Calculated properties

lutetium dicarbide (LuC2) (C2/c, No. 15), on the lattice of GdC2; DFT-HSE06; calculated band gap: 0.0 eV; vs measured: unstrained LuC2 (I4/mmm): band gap = 0 eV (a metal, no gap)
Mg2AgAl (P63/mmc); DFT (LDA); calculated band gap: 0.0 eV
Cs3Rb2CuSbP (R3m, No. 160); PET-OMat-S (machine-learned potential); elastic constant C44: 6.59 GPa; Poisson's ratio (Hill average): 0.247; longitudinal speed of sound in a polycrystal: 2.527 km/s; transverse speed of sound in a polycrystal: 1.465 km/s; elastic Debye temperature: 141.6 K
InS (Pnnm), -1.5% uniaxial strain along [100]; DD-RSH-CAM; calculated smallest direct gap: 2.713 eV; vs measured: unstrained InS (orthorhombic, Pnnm): smallest direct gap = 2.58 eV (single crystal, 10 K, optical absorption)